| Formula | Space group | measured | Theory | Magnetization M [μB per atom] |
|---|---|---|---|---|
| ScTe | P4/nmm | - | r2SCAN+rVV10 | 0.0 |
| Ga24La6Sb29 | P-3m1, trigonal | - | r2SCAN | 0.0 |
| orthorhombic TiGdO3 | - | saturation moment per atom = 1.216 μB (single crystal, 5 K, vibrating-sample magnetometry at 9 T) | r2SCAN+U | 1.2 |
| Sn3Ca2SrN6 | P-3m1, trigonal | - | r2SCAN+rVV10 | 0.0 |